First-principles data

Within OFR2, Sn2ZrS4Te2 (P-3m1) (at 6 GPa) is found to have a computed Eg of 0.00 eV.
Within HSE06+D3, C6H6IP (P21/m) (-2.4% uniaxial strain along [010]) is found to have a computed Eg of 3.58 eV.
Al3 As1 In3 P2 Sb3 (No. 1) was studied in HSE, where its computed Eg equals 1.10 eV.
Within PBEsol0, RbReO4 (I41/a) (+3% biaxial strain in the (100) plane) is found to have a computed Eg of 6.44 eV.
Within sX-LDA, AlB2N3 (P63mc) is found to have a computed Eg of 4.96 eV.
CaAu2Se4 (I41/a) (at 1 GPa) was studied in r²SCAN, where its computed Eg equals 0.43 eV.
Within HSE03, As1 W1 (No. 129) is found to have a computed Eg of 0.00 eV.
Within GGA-PBEsol, Ba1 Br2 O2 Sn1 (No. 99) (on the lattice of PbSnO2Br2) is found to have a computed Eg of 0.00 eV.
C16H4Cl4N4 (P-1) (+1% biaxial strain in the (001) plane) was studied in HSE06+D3(BJ), where its computed Eg equals 2.35 eV.
Within HSE, Ge5 Ni2 Pt3 Ti5 (No. 5) is found to have a computed Eg of 1.06 eV.
Within r2SCAN+D3(BJ), Hf1 S6 Sn1 Zr1 (No. 148) (on the lattice of HfZrSnSe6) is found to have a computed Eg of 0.77 eV.
Mn1 P1 Pd5 (No. 123) was studied in WC, where its computed Eg equals 0.00 eV.
Within PBEsol+DMFT, CsRb2RhO4 (I-4m2) (-1% uniaxial strain along [001]) is found to have a computed Eg of 0.00 eV.
Within PBEsol+DMFT, AlB2-type VB2 (No. 191) is found to have a computed Eg of 0.00 eV. In the lab, it shows a band gap of 0 eV (a metal, no gap).
HfZrTi2As2 (I4mm) was studied in r²SCAN, where its computed Eg equals 0.00 eV.
Cr3 Mn1 Se8 (No. 166) (-1.5% biaxial strain in the (0001) plane) was studied in HSE, where its computed Eg equals 0.00 eV.
Al3 Mg1 (No. 139) (on the lattice of VAl3) was studied in DFT-LDA, where its computed Eg equals 0.00 eV.
rutile TaO2 (P42/mnm) (-3.6% biaxial strain in the (110) plane, other dimensions held) was studied in r²SCAN, where its computed Eg equals 0.00 eV. Experimentally, TaO2 (P42/mnm) has a band gap of 0.3 eV (film, spectroscopic ellipsometry).
Within DFT-LDA, C2H8MgN2O4Se2 (P21/c) (at 8 GPa) is found to have a computed Eg of 3.30 eV.
Bi4 Ni3 Pt1 Ti3 (No. 8) was studied in r²SCAN, where its computed Eg equals 0.38 eV.
Sn2 W1 (No. 70) was studied in r2SCAN+rVV10, where its computed Eg equals 0.00 eV.
O10 P2 Ta1 V1 (No. 99) (at 2 GPa) was studied in DD-RSH-CAM, where its computed Eg equals 4.37 eV.
Within HSE, Ce3 N1 Zn1 (No. 123) (on the lattice of La3ZnN) is found to have a computed Eg of 0.00 eV.
Within r²SCAN, C3 Hf3 N1 Nb1 (No. 38) (on the lattice of Hf3ZrC3N) is found to have a computed Eg of 0.00 eV.
Mg1 P2 Sn2 (No. 166) was studied in HSE, where its computed Eg equals 0.00 eV.
NbInF3 (Pm-3m) was studied in SCAN, where its computed Eg equals 0.00 eV.
Within DD-r2SCANH, C18H12N4 (No. 2) is found to have a computed Eg of 3.01 eV.
Ag1 Fe2 Ga3 (No. 123) (spins alternating (110) planes) was studied in HSE, where its computed Eg equals 0.00 eV.
ordered SnS0.1Se0.1Te0.8 (No. 12) (on the lattice of Pb10SSeTe8) was studied in GGA-PBEsol, where its computed Eg equals 0.00 eV.
As1 Fe3 (No. 221) was studied in optB88-vdW, where its computed Eg equals 0.00 eV.
Within HSE, Mo1 Si4 Ti3 (No. 47) (+3% biaxial strain in the (001) plane, other dimensions held) is found to have a computed Eg of 0.00 eV.
Hf4 N8 Sn1 Zr1 (No. 38) (+1.2% uniaxial strain along [010]) was studied in GGA-PBEsol (remark: doubtful: the gap is so narrow that the bands may be crossed or inverted), where its computed Eg equals 0.12 eV.